{"compound": "Y6CuAuAl4", "space_group": "I4/mmm", "system": "on the lattice of Sc6CuAuAl4", "method": "PBEsol", "density of electronic states g(E) within roughly 0.4 eV on either side of the Fermi level [states/eV per atom]": 0.589, "isotropic shear modulus μ (Hill approximation) [GPa]": 46.18, "VRH Young's modulus [GPa]": 124.8, "elastic stiffness c11 [GPa]": 235.0, "elastic stiffness c12 [GPa]": 58.56, "elastic stiffness c13 [GPa]": 130.4}
{"compound": "TiWAl10", "space_group": "P312", "method": "rVV10", "density of electronic states g(E) within roughly 0.4 eV on either side of the Fermi level [states/eV per atom]": 0.508, "spin polarisation in the vicinity of the Fermi level [%]": -1.84}
{"compound": "Ta2TiSi2C5", "space_group": "P3m1", "system": "P3m1 order with 40% unlike pairs", "method": "r²SCAN", "density of electronic states g(E) within roughly 0.4 eV on either side of the Fermi level [states/eV per atom]": 0.229, "configurational energy relative to the ordered P3m1 structure containing 20% unlike pairs [meV atom⁻¹]": 37.03}
{"compound": "Ta2Nb2MoP5", "space_group": "P-6m2", "system": "-2.25% uniaxial strain along [11-20]", "method": "PBEsol", "density of electronic states g(E) within roughly 0.4 eV on either side of the Fermi level [states/eV per atom]": 0.295, "strain energy per atom [meV atom⁻¹]": 6.406, "uniaxial stress (tension positive) [GPa]": -5.843}
{"compound": "In4CuO7", "space_group": "C2/m", "system": "at 8 GPa", "method": "r²SCAN", "density of electronic states g(E) within roughly 0.4 eV on either side of the Fermi level [states/eV per atom]": 0.064}
{"compound": "TaRuCu3Pt", "space_group": "Cc", "method": "HISS", "density of electronic states g(E) within roughly 0.4 eV on either side of the Fermi level [states/eV per atom]": 0.501}
{"compound": "AlB2-type VB2", "space_group": "P6/mmm", "method": "vdW-DF-cx+SOC", "density of electronic states g(E) within roughly 0.4 eV on either side of the Fermi level [states/eV per atom]": 0.389}
{"compound": "Y2FeCoGe4", "space_group": "C2", "system": "+2.25% biaxial strain in the (001) plane", "method": "HISS", "density of electronic states g(E) within roughly 0.4 eV on either side of the Fermi level [states/eV per atom]": 0.396}
{"compound": "ZrCrNi4Te6", "space_group": "Pm", "system": "on the lattice of ZrTiNi4Te6", "method": "rev-vdW-DF2", "density of electronic states g(E) within roughly 0.4 eV on either side of the Fermi level [states/eV per atom]": 0.778, "spin polarisation in the vicinity of the Fermi level [%]": 11.17, "maximum local spin moment [Bohr magnetons]": 2.107}
{"compound": "Mn3B", "space_group": "I-42m", "method": "SOGGA", "density of electronic states g(E) within roughly 0.4 eV on either side of the Fermi level [states/eV per atom]": 1.165}
{"compound": "iron digermanide (FeGe2)", "space_group": "P4/mmm", "system": "spins ferromagnetic", "method": "r²SCAN", "density of electronic states g(E) within roughly 0.4 eV on either side of the Fermi level [states/eV per atom]": 0.398, "spin polarisation in the vicinity of the Fermi level [%]": -24.15, "maximum local spin moment [Bohr magnetons]": 1.977, "lab value": "FeGe2 (tetragonal Al2Cu type, I4/mcm): ordered moment = 1.2 μB (for Fe)"}
{"compound": "Ti8Fe6IrRh", "space_group": "I4/mmm", "method": "r²SCAN+rVV10", "remark": "doubtful", "density of electronic states g(E) within roughly 0.4 eV on either side of the Fermi level [states/eV per atom]": 0.545, "spin polarisation in the vicinity of the Fermi level [%]": 23.18, "maximum local spin moment [Bohr magnetons]": 1.392}
{"compound": "Cr3WTi2C6", "space_group": "C2/m", "method": "PBEsol", "density of electronic states g(E) within roughly 0.4 eV on either side of the Fermi level [states/eV per atom]": 0.639, "spin polarisation in the vicinity of the Fermi level [%]": 27.80, "maximum local spin moment [Bohr magnetons]": 0.976}
{"compound": "CuGeSiP3", "space_group": "Cm", "system": "-0.75% biaxial strain in the (100) plane", "method": "PBEsol", "density of electronic states g(E) within roughly 0.4 eV on either side of the Fermi level [states/eV per atom]": 0.201, "strain energy per atom [meV atom⁻¹]": 1.128, "average in-plane stress (σxx + σyy)/2 (tensile > 0) [GPa]": -1.296}
{"compound": "Ga5In3N5As3", "space_group": "Pm", "method": "PBEsol", "density of electronic states g(E) within roughly 0.4 eV on either side of the Fermi level [states/eV per atom]": 0.200}
{"compound": "PbSn2HgTe4", "space_group": "Imma", "system": "Imma order with 62% unlike pairs", "method": "LDA", "density of electronic states g(E) within roughly 0.4 eV on either side of the Fermi level [states/eV per atom]": 0.312}
{"compound": "ScAg2O4", "space_group": "I41/a", "system": "+0.75% uniaxial strain along [001]", "method": "v2-sregTM", "remark": "doubtful: the average over energy may be far from the value at the Fermi level itself, and can even change the other way", "density of electronic states g(E) within roughly 0.4 eV on either side of the Fermi level [states/eV per atom]": 0.513}
{"compound": "Ba5YC6", "space_group": "C2/m", "method": "TM", "density of electronic states g(E) within roughly 0.4 eV on either side of the Fermi level [states/eV per atom]": 1.162}
{"compound": "Sc6SnGeS4", "space_group": "C2/m", "method": "AM05", "density of electronic states g(E) within roughly 0.4 eV on either side of the Fermi level [states/eV per atom]": 0.551}
{"compound": "Nb2VMn3", "space_group": "P63/mmc", "system": "spins parallel", "method": "rev-vdW-DF2+SOC", "density of electronic states g(E) within roughly 0.4 eV on either side of the Fermi level [states/eV per atom]": 1.458, "maximum magnitude of the site-projected orbital moment [Bohr magnetons]": 0.002}
{"compound": "Mn3Au11", "space_group": "C2/m", "method": "MS-PBEl", "density of electronic states g(E) within roughly 0.4 eV on either side of the Fermi level [states/eV per atom]": 0.287, "spin polarisation in the vicinity of the Fermi level [%]": -4.14, "maximum local spin moment [Bohr magnetons]": 4.151}
{"compound": "Hf2Co3Ge", "space_group": "P63/mmc", "method": "AM05", "density of electronic states g(E) within roughly 0.4 eV on either side of the Fermi level [states/eV per atom]": 0.910}
{"compound": "W3VS3Se5", "space_group": "P3m1", "method": "GAM", "density of electronic states g(E) within roughly 0.4 eV on either side of the Fermi level [states/eV per atom]": 0.226, "spin polarisation in the vicinity of the Fermi level [%]": -23.27, "maximum local spin moment [Bohr magnetons]": 1.017}
{"compound": "PdC2O4", "space_group": "P21/c", "system": "on the lattice of NiC2O4", "method": "PBEsol", "density of electronic states g(E) within roughly 0.4 eV on either side of the Fermi level [states/eV per atom]": 0.278}